Computed values

[PBEsol] ZnS (space group P6_3mc, hexagonal), at 10 GPa: static dielectric constant = 8.1 [lab value: ZnS (phase not stated) at ambient pressure: static permittivity 8.6]
[PBEsol] chalcopyrite CuAlS2, +3% biaxial strain parallel to (110) (remark: without LO-TO splitting): highest zone-center phonon = 420 cm-1 [lab value: unstrained CuAlS2 (I-42d): highest zone-centre phonon 446 cm⁻¹ (single crystal, 300 K, Raman scattering)]
[r²SCAN] MgCd4S5 (space group I-4m2): lattice constant a = 4.132 Å, lattice constant c = 29.11 Å, density = 4.239 g/cm³, mean distance to the nearest neighbour = 2.518 Å
[PBEsol] Ir2NiCoAl4 (space group Cmmm): elastic Debye temperature = 467.3 K